Computed values

| compound | symmetry | case | method | remark | result | expt. |
|---|---|---|---|---|---|---|
| SnSi₃ (tin silicide) | P2/m | (100) slab, H-terminated 5.7 Å slab | r²SCAN | - | E_vac − E_CBM 3.5 eV | - |
| GaAlP₂ (gallium aluminum phosphide) | P3m1 | - | GGA-PBE | - | atomic volume 21 Å3/atom | - |
| epsilon-Ag₃Sn | Pmmn | (100) slab, slab thickness = 4.8 Å | LDA | doubtful | work function Φ 4.8 eV | - |
| B11 ZrAg | P4/nmm | (001) slab, slab thickness = 19.6 Å | GGA-PBEsol | - | near-Fermi-level density of states (DOS, window half-width ≈ 0.2 eV) 0.900 states/eV per atom | - |
| ZrTiO₄ (zirconium titanium oxide) | Pmma | (100) slab, slab thickness = 3.9 Å | r2SCAN+D3(BJ) | - | specific surface energy 0.9 J m⁻² | - |
| GaFeO3 | R32 | - | GGA-PBE | not the ground state | largest local magnetic moment (spin contribution) 4.032 Bohr magnetons | GaFeO3 (Pc2_1n, Pna21): ordered moment 4.5 μB (for Fe, Fe2 site) |
| Cd4Se3S | P-43m | - | r²SCAN | - | lattice parameter a 6.074 Å | - |
| rutile SnO2 | P42/mnm | neutral O vacancy, 24-atom cell | PBE0@PBE | - | calculated largest Eg near the Fermi energy 2.197 eV; calculated highest occupied to lowest unoccupied eigenvalue gap 2.197 eV | undoped SnO2 (P42/mnm): band gap 3.6 eV (bulk) |
| YIn₂N₃ (yttrium indium nitride) | Immm | (001) slab, slab thickness = 10.0 Å | MACE-MPA-0 (machine-learned potential) | - | specific surface energy 1.6 J m⁻² | - |
| TiNiSi₄ (titanium nickel silicide) | R-3m | (11-20) slab, slab thickness = 7.3 Å | GGA-PBE | - | work function Φ 4.5 eV | - |
| Sn3SSe5 | Cm | sheet, 1 layer | r2SCAN+rVV10 | - | calculated band-gap energy 1.1 eV | bulk Sn3SSe5 (alloy, P-3m1): optical gap 1.41 eV (300 K, piezoreflectance) |
| Al₃AsSb₂ | P3m1 | selenium dopant on an antimony site (site 3 of 4), 1 in every 12 substituted | HSE | - | calculated largest Eg near the Fermi energy 1.110 eV; calculated highest occupied to lowest unoccupied eigenvalue gap 0.000 eV | - |
| GeSe₂ | P-3m1 | aluminum dopant on a germanium site, 1 in every 9 substituted | LDA | doubtful | near-Fermi-level density of states (DOS, window half-width ≈ 0.4 eV) 0.388 states/eV per atom | - |
| MgAl₂SiO₆ | P-3m1 | neutral vacancy on the magnesium sublattice, 40-atom simulation cell | PBE+D3(BJ) | - | mean outward relaxation of the nearest neighbours around the defect 0.117 Å; largest host-atom relaxation distance 0.117 Å | - |
| InGa₇Se₈ (indium gallium selenide) | P-42m | - | LDA | doubtful: it includes the strain energy of another functional's geometry | E_f -0.4 eV atom⁻¹ | - |
| Si₃C₂Ge | I-4m2 | (100) slab, slab thickness = 6.6 Å | PET-OMat-S (machine-learned potential) | - | specific surface energy 1.2 J m⁻² | - |
| TiZr₃SSe₇ | P3m1 | antimony dopant on a selenium site (site 5 of 7), 1 in every 21 substituted | GFN1-xTB (tight binding) | - | near-Fermi-level density of states (DOS, window half-width ≈ 0.4 eV) 0.699 states/eV per atom | - |
| Fe-Co-Ni compound Fe₂CoNi₂ | I4/mmm | (110) slab, slab thickness = 7.0 Å | GGA-PBE | doubtful: it includes the strain energy of another functional's geometry | specific surface energy 2.5 J m⁻² | - |
| CuAu2 | C2/c | (001) surface, 6.8 Å film | LDA | - | near-Fermi-level density of states (DOS, window half-width ≈ 0.2 eV) 0.257 states/eV per atom | - |
| AgCd₂AlTe₄ (silver cadmium aluminum telluride) | Pmm2 | neutral tellurium-on-cadmium antisite, vs. pure elements, 32 atoms/cell | PET-OMat-S (machine-learned potential) | - | formation enthalpy 1.8 eV | - |
| CuRh₂S₄ (copper rhodium sulfide) | I4₁/amd | neutral sulfur self-interstitial, 28-atom simulation cell | GGA-PBEsol | doubtful | near-Fermi-level density of states (DOS, window half-width ≈ 0.4 eV) 0.435 states/eV per atom | - |
| marcasite-type NiSb₂ | - | (100) slab, slab thickness = 13.1 Å | GGA-PBE | - | near-Fermi-level density of states (DOS, window half-width ≈ 0.2 eV) 0.412 states/eV per atom | - |
| Cs₂HF | R-3m | - | GGA-PBE | - | calculated minimum direct band gap 3.455 eV | - |
| Bi-I | - | (10-11) slab, slab thickness = 7.6 Å | GGA-PBE | - | specific surface energy 0.2 J m⁻² | Bi (phase not stated): mean surface energy 0.501 J/m² (509 to 518 K) |